Computed values

rev-vdW-DF2 predicts that Co3B in Pnma (remark: only collinear orders in a small cell were searched) has a net magnetic moment per formula unit of 3.44 μB and a largest atomic moment of 1.19 μB. When Co3B (Pnma) is measured, the ordered moment is 1.116 μB (for Co, saturation magnetization).
r2SCAN + dilute-defect thermodynamics with r2SCAN vibrations predicts that interstitial Al in PdAl in P213 (in an open site, not as a dumbbell, lowest such form found) (remark: not checked against measurements) has a log10 of the equilibrium concentration per lattice site at 400 °C (stoichiometric crystal) of -24.4, a log10 of the equilibrium concentration per lattice site at 400 °C (0.2 at.% excess Al) of -20.3 and a log10 of the equilibrium concentration per lattice site at 400 °C (0.2 at.% excess Pd) of -28.5.
ωB97M-V/C-PCM//B3LYP-D4 gives the oxidation of the Si–Ge bond in the SiGe cluster model SiF3-GeH3 by H2O2 in aqueous solution (stepwise oxidation mechanism, 3 additional explicit waters, etchant concentration 1 mol/L) (remark: this method missed its lab check; ωB97M-V's barriers for Ge and SiGe are far above those from measured etch rates) a Gibbs energy barrier at 25 °C (largest rise from the reactants or any minimum reached first) of 68.3 kJ/mol and a log10 of the Eyring rate per bond in s⁻¹ (25 °C, 1 mol/L of etchant) of 0.8.
B2GP-PLYP-D3(BJ)//ωB97X-D3(BJ) predicts that the gas-phase dissociation AlMe(acac) → Al(acac) + CH3 (acac: acetylacetonato) (remark: not checked against measurements) has a bond dissociation energy at 0 K of 1.89 eV.
r2SCAN+rVV10 on r2SCAN geometries predicts that the recoil ejection of H from the surface of Si(111) with one chemisorbed hydrogen atom on every atop site (outermost H atom with 1 H-Si bond to the surface, recoil along the outward surface normal, 1.15 nm² cell, 0 K) (remark: the same calculation in r2SCAN missed its lab check on differences between elements' cohesive energies) has a frozen-atom removal energy (to take neutral H far away with every atom frozen) of 3.52 eV.
PBEsol predicts that rutile-structured TiO2 with 2 yttrium substituted for titanium and 1 missing oxygen atom per 8 formula units (T = 0 K, single domain, strain fixed at the zero-stress geometry, most favorable configuration found, SG Imm2, ideal rutile cell axes, a ≤ b) (remark: the same calculation in r2SCAN+rVV10 missed its lab check; undoped rutile TiO2 comes out much too soft) has a permittivity between fields of ±1 MV/cm (along c) of 45.4, a polarization induced by 1 MV/cm (along c) of 3.93 μC/cm² and an energy density stored at 1 MV/cm (along c) of 1.96 J/cm³.
r2SCAN ΔSCF gives an O atom (neighbours Ga at 1.84 Å (which has 4 O), Ga at 1.85 Å (3 O), In at 2.13 Å (6 O); 2.73 Å from the defect) at an O vacancy holding one H (charge +1; as H on metal; the missing O was bonded to 2 Ga and 1 Zn; nearest metals Ga at 1.8 Å, Ga at 2.1 Å, Ga at 3.2 Å, Zn at 3.4 Å and Zn at 3.4 Å) in a-In–Ga–Zn–O with cation ratio In:Ga:Zn = 1:1:2 (remark: not checked against measurements; a learned potential made the glass; includes a lasting rearrangement of the glass; without the cell's charged background, about 0.2 eV higher per unit of positive charge) a core-level O 1s binding-energy shift (relative to its element's mean in the defect-free film) of 0.43 eV.
r2SCAN predicts that an O atom (bonded to 1 In and 3 Zn; 3.05 Å from the defect) at interstitial H (charge -1; as a hydroxyl; nearest metals In at 2.5 Å, Zn at 2.7 Å, Zn at 2.7 Å, Zn at 2.7 Å and Zn at 2.7 Å) in amorphous In-Ga-Zn oxide (In:Ga:Zn = 1:1:4) (remark: not checked against measurements; a learned potential made the glass; metals trap two of the electrons, and in HSE06 such forms are almost never as stable as charge +1; includes a lasting rearrangement of the glass; without the cell's charged background, about 0.2 eV higher per unit of positive charge; with the core hole its sign may differ) has an initial-state O 1s binding-energy shift (relative to its element's mean in the defect-free film) of -0.01 eV and an initial-state O 1s binding-energy shift (relative to the same atom without the defect) of 0.05 eV.
RPBE predicts that hcp-Hf symmetric tilt GB, GB plane (11-21), tilt axis [1-100] (remark: the same calculation in r2SCAN missed its lab check) has a grain boundary energy of 0.380 J/m².
PBEsol predicts that tetragonal (P42/nmc) ZrO2 with Si on 12.5% of the cation sites, the dopants occupying adjacent cation planes in turn, normal to the b axis of the polar phase (Zr28Si4O64 supercell, zero stress) (remark: the same calculation in r2SCAN+rVV10 missed its lab check) has an energy relative to the antipolar Pbca phase of -158.5 meV per formula unit.
r2SCAN+rVV10 gives the ligand transfer F* + SiHCl(CH3)2 → Cl* + SiHF(CH3)2, which hands Cl to a top Zn atom (originally bonded to 4 F and 1 O) on fluorinated wurtzite ZnO(10-10), with 11.9 F per nm² (1.34 nm² cell) (remark: the surface is metastable, as it has a lower form) a zero-point correction to the activation barrier (from the adsorbed state) of 0.00 eV, a zero-point correction to the transition-state energy (relative to the separated reactants) of 0.02 eV, a zero-point correction to the adsorption energy before reaction of 0.02 eV and a zero-point correction to the reaction energy (from the separated reactants to the separated products) of 0.00 eV.
PBE0-D3(BJ) gives the gas-phase reaction Hf(GeH3)(NMe2)3 → Hf(NMe2)3 + GeH3 a Hf-Ge distance to the leaving ligand in the reactant of 2.760 Å, a total Wiberg-Mayer bond order to the leaving ligand of 0.76, a relaxed force constant of the bond that breaks of 103 N/m, a Bader charge on the leaving ligand in the reactant of -0.57 e and an electronic dissociation energy to unrelaxed fragments of 318 kJ/mol.
HSE06+rVV10 on r2SCAN+rVV10 geometries gives one Ti atom on free-standing pristine monolayer 1H-WSe2 (remark: the same calculation in r2SCAN+rVV10 missed its lab check; the highest hop lies on one face, not in the crossing) an energy relative to the free atom (at the transition state for passing through) of -0.50 eV.
B2GP-PLYP-D3(BJ)//ωB97X-D3(BJ) gives the capture of a free electron by vapor-phase CrO2Cl(NH2) with dissociation to CrO2Cl⁻ + NH2 (remark: not checked against measurements; the double hybrid and the other functionals disagree) a thermochemical threshold energy at 0 K of 1.12 eV.
PBE0-D3(BJ)//ωB97X-D3(BJ) predicts that the gas-phase dissociative electron attachment e⁻ + MeSH → CH3 + SH⁻ (parent molecule: methanethiol) (remark: not checked against measurements) has a thermochemical threshold energy at 0 K of 0.92 eV.
r2SCAN predicts that wurtzite GaN with 8.33% Fe on the cation sublattice (fully relaxed Ga44Fe4N48 supercell, one special quasi-random structure) (remark: not checked against measurements) has an electromechanical coupling kt² of 1.3 %.
B2GP-PLYP-D3(BJ)//ωB97X-D3(BJ) gives ion-pair production in the gas phase (e + HfCl4(NH3) → NH3⁺ + HfCl4⁻ + e) (remark: not checked against measurements) a thermochemical threshold energy at 0 K of 9.98 eV.
LAK + defect scattering theory gives Cu on Ta's site in TaSi2 in P6222 (remark: not checked against measurements) a residual resistivity in the dilute limit (averaged over directions) of 69.6 μΩ cm per at.%.
PBEsol ΔSCF on r2SCAN+rVV10 geometries gives a surface Ru atom (bonded to O and 9 Ru, and to 2 C and Cr of the adsorbate; 0.9 Å below the adsorbate-free surface's top heavy atom) beside reacted Cr(CO)6 (split into C5CrO5 (on Ru) and CO (on Ru)) on 0.25 ML O(hcp)/Ru(0001)-(2×2) (surface coverage 0.99 nm⁻²) (remark: its lab check passed, but had no case like this; other products may be lower) a core-level Ru 3d5/2 binding energy (from the Fermi level, calibrated to one measured line) of 280.17 eV and a core-level Ru 3d5/2 binding-energy shift (relative to the substrate's own line) of 0.18 eV.
HSE06 on r2SCAN geometries predicts that an In atom (bonded to 6 O; 3.90 Å from the defect) at interstitial H (charge -1; as H on metal; nearest metals In at 1.8 Å, Zn at 2.3 Å, Zn at 2.7 Å, Zn at 2.9 Å and Zn at 3.0 Å) in a-In-Zn-O (cation ratio In:Zn = 1:1) (remark: such values missed their lab check, which had only other elements; a learned potential made the glass; usually not the lowest form at this charge; includes a lasting rearrangement of the glass) has a quadrupole coupling C_Q of ¹¹⁵In of -372 MHz.
r2SCAN with HSE06 band edges gives Ti on La's site in hexagonal La2O3 in P-3m1 (remark: less sure for a partly filled d or f shell; r2SCAN misplaces the host's 4f levels; a charge may not be stable; the host's gap may be too narrow; this method missed its lab check) a transition level above valence band (0/-1) of 4.59 eV, a transition level below conduction band (0/-1) of 0.70 eV, a transition level above valence band (-1/-2) of 4.81 eV and a transition level below conduction band (-1/-2) of 0.47 eV.
rev-vdW-DF2//r2SCAN+rVV10 predicts that AlMe3 adsorbed on bare β-Ga2O3(010) (coverage 0.73 per nm², reacted: split into AlC2H6 (on Ga and O) and CH3 (on Ga), 1 Al-C bond opened) (remark: not checked against measurements; counts from the monomer, though the vapour can be largely dimers; the surface is metastable, as it has a lower form; other products may be lower) has a reactive adsorption energy from the gas (negative if exothermic) of -4.38 eV.
r2SCAN-D4//ωB97X-D3(BJ) predicts that the gas-phase dissociative electron attachment e⁻ + MoMe3 → MoMe2⁻ + CH3 (remark: not checked against measurements; a ground state's spin is unsure) has a thermochemical threshold energy at 0 K of 2.02 eV.
HSE06+rVV10 on r2SCAN+rVV10 geometries gives Ti on free-standing pristine graphene under +2% biaxial strain (tensile) (remark: not checked against measurements; assumes that the spin changes freely) a barrier to pass through the sheet from where it lands of 6.91 eV.